First-principles data

Task: estimate the HISS result for tetragonal magnesium zinc sulfide (MgZnS2) in I-42d, no. 122 (+3% strain applied along the [110] axis).
Answer: volume per atom 21.2 Å3/atom

Q: What does r²SCAN give for monoclinic Br2 Ge4 O2 S1 in C2/m, no. 12?
A: The E_f is -0.74 eV/atom.

Task: estimate the MACE-MPA-0 (machine-learned potential) result for orthorhombic TiWCoCu intermetallic in Pmmm, no. 47.
Answer: frequency of the lowest Γ-point optical mode (negative values denote imaginary frequencies) 81.42 cm^-1

Experimentally, CdS (F-43m) has a highest zone-centre phonon of 246 cm⁻¹ (film, 4.1 nm, 100 K, in situ resonant Raman).
Task: estimate the PBEsol+D3(BJ) result for rock-salt CdS (remark: without LO-TO splitting).
Answer: ω_max(Γ) 165 cm^-1

Task: estimate the GGA-PBEsol result for orthorhombic Al1 O4 Sb1 in Cmcm, no. 63 (remark: without LO-TO splitting).
Answer: ω_max(Γ) 816 cm^-1

Task: estimate the HSE06 result for WOBr3 in C2/m (+1% uniaxial strain along [100]).
Answer: calculated band gap 0.00 eV

Task: estimate the r²SCAN+D3(BJ) result for monoclinic In1 Mg2 Na1 S1 Se3 in Cm, no. 8 (remark: doubtful: it includes the strain energy of another functional's geometry).
Answer: formation energy referenced to the I-42m phases of NaMg2InSe4 and NaMg2InS4 1.568 meV per atom

Q: What does r²SCAN+D3(BJ) give for Zr2TiS2Se4 in P-3m1?
A: The volume per atom is 23.3 Å3/atom.

Task: estimate the HSE06 result for tetragonal scheelite BiVO4.
Answer: calculated band gap 3.41 eV

Task: estimate the r²SCAN result for tetragonal Ba1 Br1 I1 in P4/nmm, no. 129.
Answer: direction-averaged optical dielectric constant 3.702, zero-frequency electronic refractive index (directional average) 1.924 and optical anisotropy Δn (ne − no) 0.017

Task: estimate the r²SCAN result for hexagonal TaAu3 intermetallic in P6_3/mmc, no. 194.
Answer: volume per atom 17.5 Å3/atom

Q: What does r²SCAN give for trigonal B2 Ga1 P2 Sb1 in P3m1, no. 156?
A: The calculated band gap is 0.43 eV.

Q: What does GGA-PBEsol give for orthorhombic strontium lead tin oxide (SrPbSn2O6) in Imm2, no. 44?
A: The hole eff. mass (directional harmonic avg.) is 1.668 m₀, the modulus of rigidity (Hill average) is 65.46 GPa, the VRH Young's modulus is 171.7 GPa, the Poisson's ratio νH in the Hill approximation is 0.312 and the speed of sound (longitudinal, polycrystalline) is 5.547 km/s.

Q: What does r²SCAN give for Sr3Ga2O6 in I4/mmm (remark: without LO-TO splitting)?
A: The ω_max(Γ) is 652 cm^-1.

Task: estimate the LDA result for cubic hafnium zirconium nitride (Hf3ZrN) in Pm-3m, no. 221.
Answer: average DOS within approximately ±0.2 eV of the Fermi level 0.765 states/eV per atom

Q: What does HSE06 give for hexagonal molybdenum vanadium carbide (Mo2VC) in P6_3/mmc, no. 194?
A: The average DOS within approximately ±0.2 eV of the Fermi level is 0.447 states/eV per atom, the spin polarization ratio near the Fermi energy is 7.14 % and the maximum local spin moment is 1.722 μB.